Calculated properties

Compound & Symmetry & Case & observed & Method & Remark & Result \\
\hline
orthorhombic TlVF$_8$ & Amm2 & +2% uniaxial strain along [001], other dimensions held & - & WC & - & reciprocal of the direction-averaged inverse hole effective mass 4.180 m0 \\
tetragonal ZrPd$_5$Ga & P4/mmm & - & - & DFT (LDA) & doubtful: it includes the strain energy of another functional's geometry & formation energy -0.75 eV per atom \\
GaB4As3PSb & P1 & +2% biaxial strain in the (100) plane & - & DFT (r2SCAN) & - & reciprocal of the direction-averaged inverse hole effective mass 0.222 m0; E$_{strain}$ 10.71 meV per atom; avg. in-plane stress (+ = tension) 5.364 GPa \\
Ga2B2NP3 & P3m1 & - & - & hybrid DFT (HSE06) & - & electronic DOS in a window of about ±0.2 eV centered on the Fermi energy 0.054 states/eV per atom \\
MnSn2 & P4/mmm & - & MnSn2 (I4/mcm): volume 19.94 Å³/atom (157 K, diffraction) & DFT (r2SCAN) & not the ground state; doubtful & average volume per atom 24.0 Å³ per atom \\
orthorhombic AgAu$_2$Pb & Cmc2$_1$ & - & - & TM & doubtful & electronic DOS in a window of about ±0.2 eV centered on the Fermi energy 0.380 states/eV per atom \\
ilmenite-type CaSnO$_3$ & - & -1.5% biaxial strain in the (0001) plane & - & DFT (r2SCAN) & - & E$_{strain}$ 6.218 meV per atom; avg. in-plane stress (+ = tension) -4.731 GPa \\
monoclinic C$_{14}$H$_{12}$F$_4$At$_2$N$_2$ & P2$_1$/c & - & - & r2SCAN+D4 & doubtful: it includes the strain energy of another functional's geometry & formation energy -0.29 eV per atom \\
La6HfSc2 & C2/m & C2/m order with 33% unlike pairs & - & DFT (r2SCAN) & - & calculated E$_g$ 0.00 eV \\
orthorhombic BaAg$_2$SnSe$_2$Te$_2$ & Fmm2 & - & - & DFT-PBEsol & - & electronic DOS in a window of about ±0.2 eV centered on the Fermi energy 0.033 states/eV per atom \\
Na2BrI & R-3m & - & - & DFT (r2SCAN) & - & formation energy -1.75 eV per atom \\
tetragonal HfIrFeB$_2$ & I$\bar{4}$m2 & - & - & hybrid DFT (HSE06) & - & formation energy -0.39 eV per atom \\
Mg2Zn2SeTe3 & P3m1 & - & - & SevenNet-0+D3(BJ) (machine-learned potential) & - & average volume per atom 28.8 Å³ per atom \\
tetragonal Y$_6$Cu$_2$ZnAg$_3$ & I4mm & - & - & SevenNet-l3i5 (machine-learned potential) & - & Hill-averaged shear modulus G$_H$ 19.72 GPa; isotropic Young's modulus in the Voigt–Reuss–Hill (VRH) scheme 53.75 GPa; elastic constant C$_{11}$ 97.30 GPa; elastic constant C$_{12}$ 41.84 GPa; elastic constant C$_{13}$ 54.24 GPa; elastic constant C$_{33}$ 91.16 GPa \\
AgAlSe2 & Ama2 & - & AgAlSe2 (I-42d): band gap 2.55 eV & GW (G0W0 from HSE06) & - & calculated E$_g$ 0.87 eV \\
rhombohedral NaIn$_4$I$_5$ & R$\bar{3}$m & - & - & DFT (r2SCAN) & - & average volume per atom 40.8 Å³ per atom \\
monoclinic HfV$_6$Mn$_2$ & C2/m & - & - & DFT (r2SCAN) & - & Debye temperature Θ$_D$ from the average sound velocity 369.1 K \\
rhombohedral CsIrF$_6$ & R$\bar{3}$m & +1.5% uniaxial strain along [0001] & - & PBEsol+SOC & - & net magnetic moment μ 0.14 μB per atom \\
AuAlSe2 & R-3m & - & - & DFT (LDA) & doubtful & effective mass of electrons 0.29 m0 \\
fluorite-type PtAl2 & Fm-3m & - & - & MACE-MPA-0 (machine-learned potential) & - & longitudinal sound velocity v$_l$ (polycrystalline) 4.586 km/s; speed of sound (shear waves, polycrystal) 2.160 km/s; Debye temperature Θ$_D$ from the average sound velocity 279.3 K \\
tetragonal FeGe$_2$ & I4/mcm & - & - & PET-OMat-S (machine-learned potential) & - & average volume per atom 14.6 Å³ per atom \\
orthorhombic CN$_6$O & Pnma & +1.5% biaxial strain in the (001) plane & - & rev-vdW-DF2 & doubtful: the pseudopotential, basis or grid may have caused an error & E$_{strain}$ 0.043 meV per atom; avg. in-plane stress (+ = tension) 0.310 GPa \\
tetragonal Sc$_5$Fe$_4$Cu & P4/mmm & - & - & DFT-PBEsol & - & density ρ 5.666 g cm⁻³; average nearest-neighbor distance 2.660 Å; unit-cell parameter a 3.100 Å; cell parameter along the c axis 15.60 Å; average distance from the Sc site to the atoms in its nearest-neighbour shell 2.796 Å \\
tetragonal perovskite SrSnO$_3$ & - & at 1.5 GPa & SrSnO3 (Pnma) at ambient pressure: band gap 4.0 eV (approximate value) & LMBJ & - & calculated E$_g$ 3.73 eV \\